Calculated properties

zinc-blende cadmium telluride [F-43m, No. 216]
functional: r²SCAN
lattice constant a: 6.563 Å
experimental value: a = 6.482 Å (zinc blende)

IrNi5 [P-62m, No. 189]
functional: r²SCAN
lattice constant a: 4.358 Å
lattice constant c: 4.114 Å

Rh2O3(II)-type alumina, point defect Sn_Al, on 1 of 16 sublattice sites
functional: HSE
lattice constant a: 7.071 Å
lattice constant b: 4.846 Å
lattice constant c: 4.999 Å
mean distance from the doped site to its 6 nearest neighbours: 2.160 Å
change in volume per atom: 3.521 %

Na5CuO2S [P4/mmm, No. 123], point defect Co_Cu, on 1 of 4 sublattice sites
functional: r²SCAN
lattice constant a: 4.520 Å
lattice constant c: 8.073 Å
mean distance from the doped site to its 2 nearest neighbours: 1.747 Å
change in volume per atom: -0.065 %

alpha-cadmium diphosphide, point defect Al_P (site 2 of 2), on 1 of 16 sublattice sites
functional: r²SCAN
lattice constant a: 10.01 Å
lattice constant b: 5.433 Å
lattice constant c: 5.207 Å
mean distance from the doped site to its 2 nearest neighbours: 2.291 Å
change in volume per atom: 0.673 %

scandium aluminate perovskite [Pnma, No. 62], point defect Mn_Al, on 1 of 8 sublattice sites
functional: HSE
lattice constant a: 5.215 Å
lattice constant b: 7.318 Å
lattice constant c: 4.920 Å
mean distance from the doped site to its 6 nearest neighbours: 1.977 Å
change in volume per atom: 1.511 %

trirutile Ta2VO6, point defect Lu_Ta, on 1 of 8 sublattice sites
functional: r²SCAN
remark: not the ground state
lattice constant a: 4.752 Å
lattice constant c: 9.221 Å
mean distance from the doped site to its 6 nearest neighbours: 2.170 Å
change in volume per atom: 0.377 %

BaAg2Al [P63/mmc, No. 194], point defect In_Ag, on 1 of 16 sublattice sites
functional: r²SCAN
lattice constant a: 4.632 Å
lattice constant c: 11.68 Å
mean distance from the doped site to its 6 nearest neighbours: 2.881 Å
change in volume per atom: 0.867 %